Within r2SCAN, against HSE06's band edges, N on O's site in SrSiO3 (space group P-1) is found to have a deepest defect energy level (above the VBM or below the CBM, whichever is closer) of 2.80 eV, a peak emission energy E$_{em}$ of the defect of 2.27 eV and a classical carrier capture barrier ΔE$_{b}$ of 0.97 eV.

Within DFT-r2SCAN, Ca$_{4}$Fe$_{6}$Ni$_{5}$ (space group P-62m, hexagonal) is found to have an atomic volume of 17.0 Å³/atom.

the LiZn$_{5}$Ti$_{12}$O$_{30}$ (031) surface (space group Amm2, orthorhombic) was studied in DFT-r2SCAN, where its surface energy γ equals 0.87 J/m^2.

Within r2SCAN+rVV10, NaLiMgSnSe4 (space group I-4) is found to have a bulk modulus K of 27 GPa.

Within DFT-PBEsol, monoclinic SrBiO$_{3}$ is found to have an atomic volume of 15.3 Å³/atom. As measured, it has a volume of 15.38 Å³/atom (diffraction).

Within DFT-r2SCAN, the Y$_{3}$AlThGe$_{3}$O$_{14}$ (11-20) surface (space group R-3m, rhombohedral) is found to have a surface energy γ of 1.08 J/m^2.

NaScZr$_{2}$N$_{4}$ (space group R-3m, rhombohedral) was studied in DFT-PBEsol, where its atomic volume equals 12.3 Å³/atom.

Ga$_{3}$Sb$_{2}$P (space group Cc, monoclinic) was studied in r2SCAN+rVV10, where its calculated E$_{g}$ (direct) equals 0.94 eV.